First-principles data

Compound & Symmetry & expt. & Theory & Mean atomic volume [Å3/atom] \\
\hline
Ba2AgP & R-3m, No. 166 & - & r2SCAN & 38.7 \\
BaCu2O4 & Cmmm, No. 65 & - & r2SCAN+U & 15.7 \\
NiIr3Si2 & P-4m2 & - & r2SCAN & 14.2 \\
Be4WN4 & P3m1, No. 156 & - & r2SCAN & 7.7 \\
eta-Ti3Cr3O & - & - & PBEsol & 12.2 \\
NaNi2SbTe2 & P63/mmc, No. 194 & - & r2SCAN & 21.7 \\
Ni8Cr2O11 & P-1, No. 2 & - & r2SCAN+U & 9.5 \\
Sc5Se6S2 & R-3m & - & r2SCAN+rVV10 & 23.6 \\
Sc2HfO4S & R-3m & - & r2SCAN & 12.5 \\
MnU2N4 & I4/mmm & - & r2SCAN & 12.1 \\
Ru2NbO6 & P-421m, No. 113 & - & r2SCAN & 11.0 \\
α-GeTe & R3m & GeTe (Fm-3m): volume 26.81 Å³/atom (diffraction) & r2SCAN+D4 & 28.0 \\